HSE06@PBE run on BiSbS3 [C2/m] finished: theoretical minimum direct band gap = 1.129 eV
PET-OMat-S (machine-learned potential) run on Hf₂Zr₂C₃N [R3̄m, rhombohedral] finished: lowest ω_opt(Γ) (< 0 if imaginary) = 103.1 cm^-1
rigid-ion Morse (force field) run on rutile SnO₂, -2% biaxial strain in the (001) plane (remark: without LO-TO splitting) finished: ω_max(Γ) = 905 cm^-1 [measured: unstrained SnO2 (rutile (cassiterite), P42/mnm): highest zone-centre phonon = 773 cm⁻¹ (Raman)]
PBE run on W₂MoO₉ [Cmmm, orthorhombic], +1% biaxial strain in the (010) plane finished: longest W–neighbour distance in the first coordination sphere = 1.932 Å, (010) out-of-plane strain = -0.313 %
PBEsol run on chalcopyrite AgInSe2 [I-42d] finished: volume per atom = 27 A^3/atom [measured: volume = 27.27 Å³/atom (diffraction)]
LDA run on Zr₂Al₃C₄ [P6₃/mmc, hexagonal] (remark: doubtful: it includes the strain energy of another functional's geometry) finished: ΔEf = -0.5 eV atom⁻¹
PBEsol run on rock salt HfC [Fm3̄m, cubic], -1% biaxial strain in the (001) plane finished: average DOS within approximately ±0.2 eV of the Fermi level = 0.143 states/eV per atom, elastic strain energy = 4.768 meV per atom, average in-plane stress (tensile positive) = -6.450 GPa
PBEsol run on CaNb₂O₆ [P4₂/mnm, tetragonal], -3.6% biaxial strain in the (001) plane, other dimensions held finished: effective mass of electrons = 1.18 m_0
SevenNet-0 (machine-learned potential) run on BaSr₂Hf₃O₉ [P3̄m1, trigonal] finished: elastic stiffness coefficient c44 = 104.2 GPa, VRH Poisson's ratio = 0.261, speed of sound (longitudinal, polycrystalline) = 6.183 km s⁻¹, vt (polycrystal) = 3.518 km s⁻¹, Debye temperature (elastic) = 478.4 K
PBEsol run on In₄ScAlN₆ [P3m1, trigonal], at 10 GPa finished: unit cell dimension a = 3.387 Å, lattice parameter c = 16.39 Å, calculated density = 6.274 g/cm^3, average nearest-neighbor distance ⟨dNN⟩ = 2.031 Å, shortest In–neighbor distance in the first coordination shell = 2.088 Å, longest In–neighbour distance in the first coordination sphere = 2.144 Å
PET-OMAD-S (machine-learned potential) run on Bi5Sb3S12 [Pm] finished: bulk modulus = 33 GPa
PET-OMat-S (machine-learned potential) run on TaMoCSi [R3m, rhombohedral] finished: volume per atom = 14 A^3/atom
PBEsol run on NbZn₃ [Pm3̄m, cubic], on the lattice of MnZn3 (remark: without LO-TO splitting) finished: ω_max(Γ) = 308 cm^-1
PBE run on Ru₅Pt₃Ag₂ [Cmmm, orthorhombic] finished: unit cell dimension a = 3.875 Å, b lattice parameter = 19.43 Å, lattice parameter c = 3.998 Å, calculated density = 14.41 g/cm^3, average nearest-neighbor distance ⟨dNN⟩ = 2.710 Å, shortest Pt–neighbor distance in the first coordination shell = 2.726 Å
PBEsol run on TiNI, sheet finished: WF = 5.3 eV
vdW-DF-cx run on BaSrTi2O6 [Pmm2], +1.5% uniaxial strain along [100] finished: volume per atom = 12 A^3/atom